Computed values

(110)-oriented Zr2TiNbN4 surface (P4mm, no. 99), 4.4 Å film / MACE-MPA-0 (machine-learned potential) / surface energy per unit area 1.32 J/m2
VNiGa (P-6m2, no. 187), Al(Ga) defect, 1 in 12 / r²SCAN (remark: doubtful) / spin polarization near the Fermi level 20.54 % / largest atomic spin magnetic moment 1.695 μB
NbNi2Si2 (I4/mmm, no. 139), neutral Nb(Ni) defect, 25-atom cell, from the pure elements / GGA-PBEsol / E_form 2.61 eV
(110)-oriented CaHe2ZrF6 surface (Fm-3m, no. 225), 12.1 Å film / HSE06 / surface energy per unit area 0.52 J/m2
MgZn6O7 (R3m, no. 160), neutral Va(Zn) defect (site 5 of 6), 42-atom cell, from the pure elements / r²SCAN / E_form 6.10 eV
Ca6Zn5Ga (Cmmm), (010) surface, 15.3 Å film / r2SCAN+SOC / workfunction 3.07 eV
delafossite AgInO2 (R-3m), Ta substituting for In, 1 in 7 / r²SCAN / a-axis lattice constant 3.274 Å / c 19.38 Å / average distance from the impurity site to the 6 nearest atoms 2.012 Å / relative variation of the volume per atom 1.629 %
hafnium(IV) sulfide (R-3m, no. 166), nanosheet, 1 layer / r2SCAN+D3(BJ) / valence band maximum below the vacuum level 6.71 eV
ReO3-type tungstia, Ir(W) defect, 1 in 8 / DD-RSH-CAM (remark: doubtful) / calculated max. energy gap near EF 0.676 eV / total magnetization of the cell 3 μB / largest atomic spin magnetic moment 1.319 μB [experiment: undoped WO3 (monoclinic, P21/c): band gap = 2.61 eV (powder, UV-vis diffuse reflectance)]
(110)-oriented ScAg8 surface (I4/mmm, no. 139), 6.1 Å film / r²SCAN / electronic density of states near the Fermi level (within about 0.2 eV) 0.425 states/eV per atom
(101)-oriented U2SbN2 surface (I4/mmm, no. 139), 3.6 Å film / HISS / net magnetization 0.65 Bohr magnetons per atom
In2GaAlAs4 (I-42m, no. 121), neutral In(i) defect, 40-atom cell, from the pure elements / PET-OMAD-S (machine-learned potential) / E_form 1.88 eV